DFT results

DFT-PBE run on FeCo₆Pt₇ (space group P4/mmm), -1.5% biaxial strain in the (001) plane, other dimensions held finished: magnetic moment = 1.20 μ_B/atom
DFT-PBEsol run on lithium thioindate (space group P3m1) finished: lowest ω_opt(Γ) (< 0 if imaginary) = 55.23 1/cm
PBE+D3(BJ) run on HfSSe (space group R3m), on the lattice of ReSSe finished: mean nearest-neighbor separation = 2.528 Å, mean bond length between the Hf site and its 6 nearest neighbours = 2.565 Å
DFT (r2SCAN) run on Pd₄SiGe₃ (space group Pm) finished: mean bond length between the Pd site and its 10 nearest neighbours = 2.723 Å
PBE+D3(BJ) run on W₃MoSe₈ (space group Imm2) finished: lattice parameter along the a axis = 3.280 Å, b = 25.54 Å, unit-cell edge length c = 5.682 Å, D_calc = 8.924 g cm⁻³, mean nearest-neighbor separation = 2.533 Å, shortest W–neighbor distance in the first coordination shell = 2.530 Å
DFT (LDA) run on copper(II) sulfide (space group P4₂/mmc) finished: cell volume per atom = 17.0 Å^3/atom [measured: CuS (P63/mmc): volume = 16.97 Å³/atom (diffraction)]
rev-vdW-DF2 run on In₂Al₄N₅Sb (space group P3m1), +1% biaxial strain in the (0001) plane finished: cell volume per atom = 14.8 Å^3/atom
DFT-PBE run on CuAlCr₄S₈ (space group F-43m), at 3 GPa finished: lattice parameter along the a axis = 9.860 Å, D_calc = 3.845 g cm⁻³, mean nearest-neighbor separation = 2.295 Å, shortest S–neighbor distance in the first coordination shell = 2.270 Å, longest S–neighbour distance in the first coordination sphere = 2.426 Å, relative volume variation = -3.028 % [measured: CuAlCr4S8 (cubic breathing pyrochlore (A-site ordered spinel), F-43m) at ambient pressure: a = 9.903 Å (25 K, powder XRD)]
DFT-PBE run on Hf₂Zr₂C₃N (space group R-3m), +1.6% biaxial strain in the (10-10) plane finished: DOS within ~0.2 eV of E_F = 0.176 states/eV per atom, strain-induced change in total energy = 10.21 meV/atom, direction-averaged in-plane stress σ_ip (positive for tension) = 7.986 GPa
DFT-PBEsol run on C14 ZrMn2 (space group P63/mmc), +0.75% uniaxial strain along [11-20] finished: lattice parameter along the a axis = 4.849 Å, unit-cell edge length c = 8.084 Å, D_calc = 8.065 g cm⁻³, mean nearest-neighbor separation = 2.547 Å, shortest Mn–neighbor distance in the first coordination shell = 2.381 Å, longest Mn–neighbour distance in the first coordination sphere = 2.490 Å [measured: unstrained ZrMn2 (C14, P63/mmc): a = 5.03 Å (X-ray diffraction)]
DFT-PBEsol run on Sn₃CdO₄, free-standing 2D crystal (remark: doubtful) finished: ionization potential (IP) = 5.23 eV
PBEsol+SOC run on Al₂SeS (space group Pmn2₁) finished: calculated direct gap E_g,dir = 1.665 eV
hybrid DFT (HSE06) run on Sr₂ZrMnO₆ (space group P4/mmm) (remark: not the ground state) finished: largest local spin magnetic moment μ_spin = 2.630 μ_B
DFT (LDA) run on Sr3Fe2O5Br2 (space group I4/mmm), +1.5% biaxial strain in the (001) plane (remark: not the ground state) finished: calculated energy band gap = 0.00 eV
DFT-PBE run on GaAl₂PAs₂ (space group I-4m2) finished: calculated energy band gap = 1.30 eV
DFT-PBEsol run on Ta₂InSnS₄ (space group P-6m2) finished: heat of formation = -0.93 eV/atom